When BaNdO₅V₂ (P4/mmm) is calculated with GGA-PBEsol, the volume is 12.2 Å³/atom. We ran MACE-MPA-0 (machine-learned potential) on Al₂Ru (I4/mmm) (+1% biaxial strain in the (001) plane) and found that its volume is 14.0 Å³/atom. We ran PBE+U on CoK₂Mn₂O₄ (C2/c) and found that its volume is 16.0 Å³/atom. When Cd₅S₃Se₂ (R3m) (+1.5% uniaxial strain along [0001]) is calculated with Stillinger-Weber (force field), the volume is 26.2 Å³/atom. When t-Se is calculated with PET-MAD-S 1.6+D3(BJ) (machine-learned potential) (remark: doubtful: it relaxed to a cell whose proportions differ from the given one's by over 8%), the volume is 27.6 Å³/atom. Experimentally, it has a volume of 26.10 Å³/atom (diffraction). We ran PBE+D3(BJ) on In₄SSe₃ (P3m1) (P3m1 order with 0% unlike pairs) and found that its volume is 28.2 Å³/atom. We ran SevenNet-0 (machine-learned potential) on Mg₆N₂PSb (P4/mmm) (-2.4% uniaxial strain along [110]) and found that its volume is 15.5 Å³/atom. We ran MACE-MPA-0 (machine-learned potential) on Cu3Au-type MnNi₃ (+2% uniaxial strain along [111]) and found that its volume is 11.6 Å³/atom. As measured, unstrained MnNi3 (Pm-3m) has a volume of 11.60 Å³/atom (diffraction). When AlAsGaSb (R3m) (+1.5% biaxial strain in the (0001) plane) is calculated with PET-MAD-S 1.6 (machine-learned potential), the volume is 26.4 Å³/atom. We ran PET-OMat-S (machine-learned potential) on CoRu₄ (R3̄m) (+1.2% biaxial strain in the (0001) plane) and found that its volume is 13.6 Å³/atom. We ran rev-vdW-DF2 on HfSe₂Te₂Zr (P3̄m1) and found that its volume is 27.4 Å³/atom. We ran PET-OMat-S (machine-learned potential) on TiW (Pm3̄m) and found that its volume is 16.1 Å³/atom. We ran GGA-PBEsol on Ba₂O₆SnTi (P4/mmm) (-2% biaxial strain in the (110) plane) and found that its volume is 12.9 Å³/atom. When PdTe₂ (P3̄m1) (-3% biaxial strain in the (0001) plane) is calculated with GGA-PBEsol, the volume is 23.3 Å³/atom. Experiment gives unstrained PdTe2 (P-3m1) a volume of 23.90 Å³/atom (113 K, diffraction). When AlInP₂ (P4̄m2) is calculated with GGA-PBEsol, the volume is 22.7 Å³/atom. We ran PET-OMAD-S (machine-learned potential) on L12 PdCu3 (Pm-3m) (+1% biaxial strain in the (111) plane) and found that its volume is 12.4 Å³/atom. In the lab, unstrained PdCu3 (Pm-3m) shows a volume of 12.56 Å³/atom (diffraction). When Ag₄Cd₃Sc (Im3̄m) is calculated with GGA-PBE, the volume is 19.7 Å³/atom. We ran LDA on Co₂FeNi (P4/mmm) (+1% uniaxial strain along [100]) and found that its volume is 10.2 Å³/atom. We ran LDA on GeS₂Se₂Si (C2) (C2 order with 50% unlike pairs) and found that its volume is 23.1 Å³/atom. We ran LDA on Al₂NP (P3m1) and found that its volume is 14.6 Å³/atom. When body-centered cubic W is calculated with GGA-PBEsol, the volume is 15.7 Å³/atom. When it is measured, the volume is 15.85 Å³/atom (diffraction). We ran r²SCAN on AsGa₆Sb₅ (Cm) (+1% biaxial strain in the (001) plane) and found that its volume is 28.2 Å³/atom. When InN₅Sc₃Y (Imm2) (at 5 GPa) is calculated with GGA-PBEsol, the volume is 11.8 Å³/atom. We ran CHGNet 0.3.0 (machine-learned potential) on C₅GeSi₆ (Cm) and found that its volume is 11.9 Å³/atom. When CdMgTe₂ (P4̄m2) is calculated with r2SCAN+rVV10, the volume is 34.0 Å³/atom. When orthorhombic tridymite (SiO2) (C2221) is calculated with RPBE, the volume is 15.1 Å³/atom. In the lab, SiO2 (C2221) shows a volume of 15.08 Å³/atom (diffraction). When GeSnTe₂ (R3̄m) (+3.6% biaxial strain in the (0001) plane) is calculated with GGA-PBEsol, the volume is 29.3 Å³/atom. We ran GGA-PBEsol on IrCu5 (R-3m) (at 1.5 GPa) and found that its volume is 12.8 Å³/atom. We ran r²SCAN on SiSn (Fm3̄m) and found that its volume is 22.2 Å³/atom. When AlAsB₂P₂ (P3m1) is calculated with GGA-PBE, the volume is 15.4 Å³/atom. We ran PET-OMAD-S (machine-learned potential) on GeSi₃Sn₂ (Imm2) (+0.5% biaxial strain in the (001) plane) and found that its volume is 25.0 Å³/atom. We ran PET-OMAD-S (machine-learned potential) on Si₂TaTi (P6̄m2) and found that its volume is 15.1 Å³/atom.